Calculated properties

[HSE06 hybrid DFT] FeInBaF6 in P3m1: largest local magnetic moment (spin contribution) = 4.250 Bohr magnetons
[r2SCAN meta-GGA] WMoSc2Mg2O8 in C2/m, +1.5% uniaxial strain along [010] (remark: not the ground state; doubtful: two programs disagree under PBEsol): largest local magnetic moment (spin contribution) = 1.569 Bohr magnetons, energy difference ΔE with respect to the unstrained lattice = 1.745 meV per atom
[HISS] CrCaOS in Cmc21: largest local magnetic moment (spin contribution) = 3.095 Bohr magnetons
[DFT (PBEsol)] HfMnF6 in Fm-3m: largest local magnetic moment (spin contribution) = 4.370 Bohr magnetons
[r2SCAN meta-GGA] VBa2O4 in I4/mmm, +3% biaxial strain in the (100) plane, other dimensions held: largest local magnetic moment (spin contribution) = 0.854 Bohr magnetons, energy difference ΔE with respect to the unstrained lattice = 17.12 meV per atom, mean in-plane normal stress in the tension-positive convention = 5.435 GPa
[HSE06 hybrid DFT] Eu2O2Se in P-3m1, -3% uniaxial strain along [11-20], other dimensions held: largest local magnetic moment (spin contribution) = 5.964 Bohr magnetons, energy difference ΔE with respect to the unstrained lattice = 9.840 meV per atom, uniaxial stress (tension positive) = -5.961 GPa
[DFT (PBEsol)] SnNiF6 in R-3, at 2.5 GPa: largest local magnetic moment (spin contribution) = 1.683 Bohr magnetons
[r²SCAN0] InCrCu2O4 in C2/m (remark: not the ground state): largest local magnetic moment (spin contribution) = 2.934 Bohr magnetons
[M05] wolframite-type MoNiO4 (remark: not the ground state): largest local magnetic moment (spin contribution) = 1.694 Bohr magnetons; vs measured: MoNiO4 (C2/m): ordered moment = 1.62 μB (for Ni, 1.5 K, neutron powder diffraction)
[HSE06 hybrid DFT] MoCs2OBr5 in I4mm: largest local magnetic moment (spin contribution) = 0.481 Bohr magnetons
[HSE06 hybrid DFT] CdMoF6 in R-3 (remark: doubtful: it relaxed to a cell whose proportions differ from the given one's by over 8%): largest local magnetic moment (spin contribution) = 1.289 Bohr magnetons
[DFT (PBEsol)] VGaF6 in R-3, +2.25% biaxial strain in the (0001) plane, other dimensions held: largest local magnetic moment (spin contribution) = 1.616 Bohr magnetons, energy difference ΔE with respect to the unstrained lattice = 2.048 meV per atom, mean in-plane normal stress in the tension-positive convention = 1.147 GPa